Calculated properties

Calculations on cubic Cs2NaInCl6 (Fm-3m) with r2SCAN+rVV10 yield a highest vibration at Γ, without the longitudinal shift of 298 cm⁻¹, a strongest Raman line between 120 and 400 cm⁻¹ of 139 cm⁻¹, a scattering efficiency of the strongest Raman line between 120 and 400 cm⁻¹ of 109.5 10⁻⁹ per cm and steradian, a scattering efficiency of all the Raman lines between 120 and 400 cm⁻¹, longitudinal ones aside of 209.0 10⁻⁹ per cm and steradian and a share of the strongest Raman line between 120 and 400 cm⁻¹ in the area of all above 50 cm⁻¹, longitudinal ones aside of 50 %. When it is measured, the highest zone-centre phonon is 294.6 cm⁻¹ (single crystal, Raman spectroscopy).

Calculations on trigonal SrTiTeO6 (P312) with r2SCAN yield a highest vibration at Γ, without the longitudinal shift of 696 cm⁻¹, a strongest Raman line between 120 and 400 cm⁻¹ of 316 cm⁻¹, a scattering efficiency of the strongest Raman line between 120 and 400 cm⁻¹ of 47.0 10⁻⁹ per cm and steradian, a scattering efficiency of all the Raman lines between 120 and 400 cm⁻¹, longitudinal ones aside of 137.9 10⁻⁹ per cm and steradian and a share of the strongest Raman line between 120 and 400 cm⁻¹ in the spectrum's area of 6 %.

With r2SCAN, we obtain for tetragonal ordered Cs0.5Rb0.5N3 (P4/m) a highest vibration at Γ, without the longitudinal shift of 2105 cm⁻¹, a strongest Raman line between 120 and 400 cm⁻¹ of 151 cm⁻¹, a scattering efficiency of the strongest Raman line between 120 and 400 cm⁻¹ of 496.3 10⁻⁹ per cm and steradian, a scattering efficiency of all the Raman lines between 120 and 400 cm⁻¹, longitudinal ones aside of 499.7 10⁻⁹ per cm and steradian and a share of the strongest Raman line between 120 and 400 cm⁻¹ in the spectrum's area of 36 %.

Calculations on rhombohedral CaZr(BO3)2 (R-3) with r2SCAN yield a highest vibration at Γ, without the longitudinal shift of 1239 cm⁻¹, a strongest Raman line between 120 and 400 cm⁻¹ of 384 cm⁻¹, a scattering efficiency of the strongest Raman line between 120 and 400 cm⁻¹ of 62.5 10⁻⁹ per cm and steradian, a scattering efficiency of all the Raman lines between 120 and 400 cm⁻¹, longitudinal ones aside of 84.8 10⁻⁹ per cm and steradian and a share of the strongest Raman line between 120 and 400 cm⁻¹ in the spectrum's area of 30 %.